First-principles data

Within DFT-PBEsol, V6N in P-31m is found to have an average volume per atom of 12.1 Å³ per atom.
HfNbCS in P-6m2 was studied in r²SCAN+SOC, where its average volume per atom equals 14.3 Å³ per atom.
WCu3Al4 in Cmmm was studied in DFT (r2SCAN), where its ΔH_f equals -0.15 eV per atom.
strontium carbonate (SrCO3) in R3m (-1.5% isotropic strain within the (11-20) plane) was studied in hybrid DFT (HSE06), where its average volume per atom equals 12.9 Å³ per atom. In the lab, unstrained SrCO3 (Pnma) shows a volume of 12.84 Å³/atom (diffraction).
LiAgO in Cmmm was studied in DFT (r2SCAN), where its average bond length from Ag to its 3 closest atoms equals 2.278 Å.
Within DFT-PBEsol, V4Mn5Os in Cmmm is found to have an average volume per atom of 11.7 Å³ per atom.
Within MACE-MPA-0 (machine-learned potential), ScTiAg8 in P4/m is found to have a minimum optical phonon frequency ω_min at the Γ point (imaginary modes negative) of 81.20 1/cm.
CaSbO2Cl in P2_1/m (-2% isotropic strain within the (001) plane) was studied in DFT (r2SCAN), where its distance from oxygen to the furthest atom in its first coordination sphere equals 2.161 Å and its perpendicular strain ε_⊥ along the (001) normal equals 1.508 %.
Within MS2, MgYPdRh in F-43m is found to have an average volume per atom of 17.9 Å³ per atom.
MgZn2O3 in I4/mmm (P = 3 GPa) was studied in DFT-PBEsol (remark: without LO-TO splitting), where its ω_max(Γ) equals 524 1/cm.
AlNiF6 in R-3 was studied in DFT-PBEsol (remark: doubtful: two programs disagree under PBEsol), where its average volume per atom equals 11.1 Å³ per atom.
Mg2CoZnCu2 in C2/m was studied in DFT-PBEsol, where its electronic density of states near the Fermi level (within about 0.4 eV) equals 0.597 states/eV per atom, its VRH shear modulus G equals 53.44 GPa, its E_Hill equals 137.9 GPa, its highest Γ-point phonon frequency of the simulation cell equals 324.5 1/cm, its mixing enthalpy with respect to R-3m Mg2CoZn3 and R-3m Mg2CoCu3 equals -29.91 meV/atom and its Hill-averaged Poisson ratio equals 0.291.